Q: What does GGA-PBEsol give for Y4NiGa3 (No. 44)?
A: The density of states within about 0.2 eV of the Fermi level is 0.877 states/eV per atom.

Q: What does MACE-MPA-0 (machine-learned potential) give for Hf2Ta2C3 (C2/m)?
A: The shear modulus (Hill average) is 147.2 GPa, the Young's modulus (Hill average) is 367.4 GPa, the Poisson's ratio (Hill average) is 0.248, the longitudinal speed of sound in a polycrystal is 5.709 km/s, the transverse speed of sound in a polycrystal is 3.306 km/s and the elastic Debye temperature is 461.1 K.

Q: What does AM05 give for K4Au4SnPb (C2)?
A: The density of states within about 0.2 eV of the Fermi level is 0.286 states/eV per atom.

Q: What does r²SCAN give for KInP2S7 (No. 5) (at 0.5 GPa)?
A: The lattice constant a is 8.764 Å, the lattice constant b is 10.03 Å, the lattice constant c is 6.316 Å, the density is 2.661 g/cm³, the mean distance to the nearest neighbour is 2.205 Å and the shortest distance from K to its first shell of neighbours is 3.372 Å.
When KInP2S7 (C2) is measured, a = 8.751, b = 9.969 Å (X-ray diffraction, on the paper's own axes). When KInP2S7 (phase not stated) at ambient pressure is measured, the density is 2.686 g/cm³ (single crystal, calculated from X-ray cell).

Task: estimate the MS2 result for orthorhombic GeS (+1.8% shear deformation between [100] and [010]) (remark: doubtful).
Answer: mean electron mass 0.29 electron masses

Q: What does r²SCAN0 give for AgInSe2 (No. 43)?
A: The computed band gap is 1.76 eV.
Experimentally, AgInSe2 (chalcopyrite, I-42d) has a band gap of 1.24 eV (direct).

Q: What does r²SCAN give for ErCu2As2 (No. 164)?
A: The energy of formation is -0.84 eV per atom.

Q: What does HSE give for Cu3W13 (No. 38)?
A: The energy of formation is 0.32 eV per atom.

Q: What does r²SCAN give for LaHfSbO6 (P312)?
A: The shear modulus (Hill average) is 58.06 GPa, the Young's modulus (Hill average) is 153.2 GPa, the elastic constant C11 is 267.2 GPa, the elastic constant C12 is 131.9 GPa and the elastic constant C13 is 96.36 GPa.

Task: estimate the GGA-PBEsol result for HfPdMn (I4mm) (remark: not the ground state).
Answer: density of states within about 0.2 eV of the Fermi level 0.665 states/eV per atom, mean Fermi velocity 3.882 10⁵ m/s, spin polarisation near the Fermi level -2.75 %, shear modulus (Hill average) 55.99 GPa, Young's modulus (Hill average) 148.9 GPa and elastic constant C11 181.7 GPa

Q: What does GGA-PBEsol give for TiRh (P4/mmm) (+3% uniaxial strain along [001])?
A: The mean Fermi velocity is 3.636 10⁵ m/s, the energy relative to the unstrained cell is 6.195 meV/atom and the uniaxial stress, positive in tension is 4.795 GPa.

Q: What does SOGGA11 give for Na2AuGaF6 (No. 12) (biaxial ε∥ = +0.5%, (100) plane)?
A: The computed smallest direct gap is 3.772 eV.